DFT results

Q: What does r²SCAN+U give for triclinic iron vanadate?
A: The bulk modulus is 97 GPa.
In experiments on it, the bulk modulus is 80 GPa (give or take 4, by x-ray diffraction under pressure, on a single crystal).

Task: estimate the r²SCAN+U result for Mo9O25P [P1, no. 1].
Answer: bulk modulus 150 GPa

Task: estimate the r²SCAN result for Al3Pd2La [P6/mmm, no. 191].
Answer: bulk modulus 113 GPa

Q: What does r²SCAN give for Fe2BaS3 [Cmcm, no. 63]?
A: The bulk modulus is 40 GPa.